* H1 In1 O2 (100) (Pmn2₁), t_film = 9.9 Å: HSE06@PBE calculated band gap 3.36 eV [experiment: H1 In1 O2 (Pmn21): optical gap 3.7 eV (at an unstated temperature, by diffuse reflectance, on a powder)]
* S1 Se3 W2 (Cm): PBE+D3(BJ) density 9.134 g/cm³, mean distance to the nearest neighbour 2.470 Å, lattice constant a 12.77 Å, lattice constant b 3.253 Å, lattice constant c 5.630 Å, β of the conventional cell 98.28 °
* As1 Ga1 In1 Sb1 (112̄0) (P3m1), t_film = 8.5 Å: LDA calculated smallest direct gap 0.981 eV
* Li1 Na1 Nb1 O6 Ta1 (R3), V_Nb×, supercell of 40 atoms: PBE net spin moment of the cell 5 μB, largest spin moment on one atom 0.563 μB
* Li1 Pd2 Sn1 (Fm3̄m), Cu_Pd, 1-in-16 replacement: PBEsol substitution energy 1.01 eV
* beta-SiC, Liᵢ×, supercell of 32 atoms: PBE (remark: doubtful: the moment doesn't fit the electron count, so bands are partly filled on this k-mesh) net spin moment of the cell 0.777 μB, largest spin moment on one atom 0.011 μB
* Ge1 Si2 Sn1 (P6̄m2), V_Sn×, supercell of 32 atoms: r²SCAN density of states within about 0.4 eV of the Fermi level 0.213 states/eV per atom
* S5 Se1 Sn2 Ta1 (P3m1): r2SCAN+D3(BJ) lattice constant a 3.584 Å, lattice constant c 17.93 Å
* 1T-HfSe₂ (P3̄m1): PET-OMat-S+D3(BJ) (machine-learned potential) bulk modulus 40 GPa
* Ag1 N1 O2 (Imm2), two-dimensional structure, 2 ML: rVV10 ionization potential 6.64 eV
* Ge2Si3C3Sn2 (P3m1), neutral Li interstitial, 30-atom cell: r2SCAN+rVV10 density of states within about 0.4 eV of the Fermi level 0.126 states/eV per atom
* Al1 Ga1 In2 S6 (R3): PBE+D2 mean electron mass 0.11 electron masses